DFT results

When a thin film exposing the (110) face of TaPt (~9 Å slab cut parallel to {11-22} of the hexagonal parent structure, with Cu occupying the outermost Pt sites) is calculated with SOGGA, the N(E) within ~0.2 eV of E_F is 0.763 states/eV per atom. We ran r2SCAN+rVV10+SOC on a neutral P antisite on the Sb site (site 1 of 2) in In7P5Sb2 (#1) (28-atom cell, chemical potentials of the pure elements) (remark: doubtful: it includes the strain energy of another functional's geometry) and found that its defect formation energy is -0.27 eV. When 1T-palladium diselenide (#164) is calculated with HSE06+D3(BJ), the calculated energy gap is 0.00 eV. Experimentally, PdSe2 (layered pentagonal, Pbca) has a band gap of 0.5 eV (optical transmission and reflection). When LaCe2Sn3Bi6 (#12) is calculated with GGA-PBEsol, the isotropic aggregate V_P is 2.996 km/s, the v_t (polycrystal) is 1.443 km/s and the Debye temperature Θ_D from the average sound velocity is 159.0 K. We ran r²SCAN on a (110) film of MgC2 (about 14 Å thick, with Si for the outermost C) and found that its electron affinity is 3.86 eV. We ran GGA-PBEsol on Gd3BiO7 (#63) and found that its calculated largest energy gap near the Fermi level is 0.981 eV and its calculated occupied-unoccupied gap is 0.981 eV. When Sc2Zr3Co2 (#2) is calculated with PET-OMat-S (machine-learned potential), the atomic volume is 19.6 Å^3/atom. When SiP (R3m) is calculated with HSE06+D3, the lattice parameter a is 3.498 Å, the c is 23.36 Å, the density is 2.377 g/cm^3, the nearest-neighbor distance averaged over all atoms is 2.252 Å and the average interlayer spacing is 7.788 Å. As measured, SiP (Cmc21) has a density of 2.4 g/cm³ (powder). When a (100)-oriented CrRu3 surface (#44) (4.0 Å slab) is calculated with GGA-PBEsol, the γ_surf is 3.43 J/m². When Sr3GeN3 (#148) is calculated with GLLB-SC, the reciprocal of the direction-averaged inverse hole effective mass is 1.103 m_e. We ran HSE on BaAgP (#194) and found that its formation energy is -0.85 eV per atom. We ran PET-OMat-S (machine-learned potential) on BaMgAuZn (#160) (remark: without LO-TO splitting) and found that its ω_max(Γ) is 257 1/cm. When Hf substituting for Sn in stannite Cu2HgSnSe4 (I-42m) (1 in 4) is calculated with PET-OMat-S (machine-learned potential), the substitution energy is -1.78 eV. We ran HSE on a neutral Cu self-interstitial in CuCoCr4S8 (#216) (supercell size: 28 atoms) and found that its N(E) within ~0.4 eV of E_F is 0.154 states/eV per atom, its spin polarization near the Fermi level is 83.55 %, its cell spin magnetic moment is 29 Bohr magnetons and its highest spin moment of any atom is 2.991 Bohr magnetons. We ran r²SCAN on SrVO3 (#166) (remark: doubtful: the cells may be in different spin or electronic states, so their differences needn't come from the stated change) and found that its atomic volume is 11.2 Å^3/atom. Measurements on SrVO3 (Pm-3m) find a volume of 11.32 Å³/atom (diffraction). When the (100) surface of avogadrite (KBF4) (Pnma) (13.0 Å film) is calculated with PET-MAD-S 1.6 (machine-learned potential), the γ_surf is 0.28 J/m².